{"compound": "LiTl2Br6", "space_group": "P-1", "method": "HSE06", "calculated E_gap [eV]": 1.8}
{"compound": "BaGa2Ge4", "space_group": "#12", "method": "PBEsol", "calculated E_gap [eV]": 0.0}
{"compound": "Ga2MgSe4", "space_group": "#82", "method": "PBE", "calculated E_gap [eV]": 1.8, "observed": "band gap 2.96 eV (defect chalcopyrite-like, tetragonal, powder, 300 K, UV-Vis-NIR diffuse reflectance)"}
{"compound": "Cd5OS4", "space_group": "#119", "method": "r2SCAN", "calculated E_gap [eV]": 1.2}
{"compound": "AgBiO8Se2", "space_group": "#82", "method": "HSE06", "calculated E_gap [eV]": 3.8}
{"compound": "beta-NNbO", "method": "r2SCAN", "calculated E_gap [eV]": 2.0, "observed": "NNbO (P21/c): band gap 2.1 eV (film)"}
{"compound": "GdRh3B2", "space_group": "P6/mmm", "method": "PBE", "calculated E_gap [eV]": 0.0}
{"compound": "AgLuTe2", "space_group": "#160", "method": "HSE06", "calculated E_gap [eV]": 1.4}
{"compound": "F3Li7O2", "space_group": "#156", "method": "HSE06", "calculated E_gap [eV]": 6.1}
{"compound": "AuLiS", "space_group": "#70", "method": "r2SCAN", "calculated E_gap [eV]": 1.8}
{"compound": "Bi2CsF7", "space_group": "#12", "method": "r2SCAN", "calculated E_gap [eV]": 4.7}
{"compound": "CaRhY", "space_group": "#62", "method": "HSE06", "calculated E_gap [eV]": 0.0}
{"compound": "BeP2Rb4", "space_group": "#166", "system": "start: r²SCAN", "method": "GW (G0W0 from r2SCAN)", "calculated E_gap [eV]": 2.2}
{"compound": "GaKLa2S5", "space_group": "#140", "method": "HSE06", "calculated E_gap [eV]": 1.9}
{"compound": "Mn2NiO6V", "space_group": "#146", "method": "r2SCAN+rVV10", "calculated E_gap [eV]": 0.0}
{"compound": "BCa2N5", "space_group": "#12", "method": "r2SCAN", "calculated E_gap [eV]": 2.8}